Simulation summary

CuAg2NbS3Te (space group Cc) | WC (remark: doubtful: it includes the strain energy of another functional's geometry) | energy per atom referenced to the Cm-ordered phase with 67% unlike pairs 10.93 meV per atom
Sn₂CdS₃ (space group I4/mmm, tetragonal) | DFT-LDA | volume 21.8 Å³/atom
Nb2WRu4Co (space group C2/m) | r2SCAN meta-GGA | a 7.535 angstrom | b lattice parameter 7.852 angstrom | unit-cell edge length c 5.422 angstrom | mass density 11.94 g cm⁻³ | mean distance to the closest neighbouring atom 2.711 angstrom | interaxial angle β in the conventional cell 133.7 deg
GaIn₃P₃As (space group Pm, monoclinic) | r2SCAN meta-GGA | theoretical bandgap 0.65 eV
Sr₂PtPd₃Ga₄ (space group P-4m2, tetragonal) | PET-OMat-S (machine-learned potential) | E_f -0.75 eV atom⁻¹
Sn₃Ge (space group I-42d, tetragonal), on the lattice of Sn3Pb | r2SCAN meta-GGA | mean distance to the closest neighbouring atom 2.999 angstrom | average distance from the Ge site to its 6 nearest neighbors 3.026 angstrom
zinc-blende CdSe (space group F-43m) | DFT (PBEsol) | K_0 52 GPa; vs experimental value: CdSe (wurtzite, P63mc): bulk modulus 53 GPa
TaMoRh₂ (space group P4/mmm, tetragonal), at 2.5 GPa | r2SCAN meta-GGA | a 2.781 angstrom | unit-cell edge length c 23.20 angstrom | mass density 13.40 g cm⁻³ | mean distance to the closest neighbouring atom 2.745 angstrom | minimum first-shell distance around Ta 2.773 angstrom | d_max from Ta to its first coordination shell 2.798 angstrom
Hf₄Pd₅In (space group P4/mmm, tetragonal) | SevenNet-l3i5 (machine-learned potential) | K_0 122 GPa
C₂H₆IAs (space group Pbca, orthorhombic) | rVV10 | theoretical smallest direct gap 2.605 eV
VCd₃ (space group Pm-3m, cubic), on the lattice of NbCd3 | DFT-LDA | magnetic moment 0.00 μB per atom
Sn₂C (space group Fm-3m, cubic) | r2SCAN meta-GGA | density of electronic states g(E) within roughly 0.2 eV on either side of the Fermi level 0.273 states/eV per atom | mean Fermi speed 7.891 10⁵ m/s
LaCuF6 (space group R-3) | MVS | theoretical bandgap 1.83 eV
C7H3F2P (space group P21/m) | rVV10 (remark: without LO-TO splitting) | highest optical phonon frequency at Γ 3150 cm-1
ZrTeHI (space group R3m, rhombohedral) | rVV10 | electron effective mass m* 0.65 m_0
Sc₂Ni₆B (space group Fm-3m, cubic) | PET-OMat-S (machine-learned potential) (remark: without LO-TO splitting) | highest optical phonon frequency at Γ 594 cm-1
Mg₃Cd₃Se₅Te (space group P3m1, trigonal) | HSE06 hybrid DFT | theoretical bandgap 1.37 eV
CaCu₃Si₂ (space group P6/mmm, hexagonal) | SevenNet-l3i5 (machine-learned potential) | Hill shear modulus 38.03 GPa | Young's modulus (Voigt–Reuss–Hill average) 101.1 GPa | c11 126.9 GPa | c12 71.63 GPa | c13 77.28 GPa | c33 206.6 GPa
Au₃Ni₄In₂ (space group C2/m, monoclinic), -2% biaxial strain in the (001) plane | DFT (PBEsol) | volume 14.3 Å³/atom
Ti3VS3Se5 (space group P3m1), -1.5% uniaxial strain along [1-100] | PBEsol+DMFT | theoretical bandgap 0.00 eV
RhIn₂ (space group Fddd, orthorhombic) | r2SCAN meta-GGA | a 5.312 angstrom | b lattice parameter 9.942 angstrom | unit-cell edge length c 18.05 angstrom | mass density 9.268 g cm⁻³ | mean distance to the closest neighbouring atom 2.727 angstrom
BaMoSe₃ (space group Pm-3m, cubic) | HSE12 | density of electronic states g(E) within roughly 0.2 eV on either side of the Fermi level 0.504 states/eV per atom
KYbBr₃ (space group Pm-3m, cubic), +0.75% biaxial strain in the (111) plane | HSE06 hybrid DFT (remark: 4f levels left out) | theoretical smallest direct gap 5.317 eV | harmonic average of the effective mass of holes over crystal directions 1.344 m_0 | total energy per atom referenced to zero strain 0.368 meV per atom | half-trace of the in-plane stress tensor (compression negative) 0.224 GPa
V₃Re₄Si (space group Pmmm, orthorhombic) | SOGGA (remark: doubtful: it includes the strain energy of another functional's geometry) | E_f -0.36 eV atom⁻¹
Ag2SiO3 (space group P212121), -0.75% biaxial strain in the (001) plane | r2SCAN meta-GGA | electron effective mass m* 0.50 m_0
Hf₂IrSi₂ (space group P4/mbm, tetragonal), +1.5% shear strain between [100] and [001] | r2SCAN meta-GGA | theoretical bandgap 0.00 eV
Fe₆GaGe (space group P4/mmm, tetragonal) | GAM | density of electronic states g(E) within roughly 0.2 eV on either side of the Fermi level 0.565 states/eV per atom | spin polarisation of the electronic states near the Fermi level -23.16 % | maximum local spin moment 2.652 Bohr magnetons
Ba₂CoB₂O₆ (space group R-3m, rhombohedral), +3.6% biaxial strain in the (0001) plane | SCAN (remark: doubtful: the average over energy may be far from the value at the Fermi level itself, and can even change the other way) | density of electronic states g(E) within roughly 0.4 eV on either side of the Fermi level 0.248 states/eV per atom
BaYFe₄P₄ (space group P4/mmm, tetragonal), at 3 GPa | PBEsol+DMFT | largest persistent d-electron local moment in the paramagnet 0.214 Bohr magnetons | max. instantaneous d moment 1.676 Bohr magnetons | mass enhancement factor 1.272
neptunium disilicide (space group C2/c, monoclinic) | N12 | density of electronic states g(E) within roughly 0.4 eV on either side of the Fermi level 1.649 states/eV per atom | maximum local spin moment 3.482 Bohr magnetons
InB3P3As (space group Cm) | GFN1-xTB (tight binding) | density of electronic states g(E) within roughly 0.2 eV on either side of the Fermi level 0.034 states/eV per atom
CuInBr₄ (space group I-4, tetragonal) | AM05 | volume 33.4 Å³/atom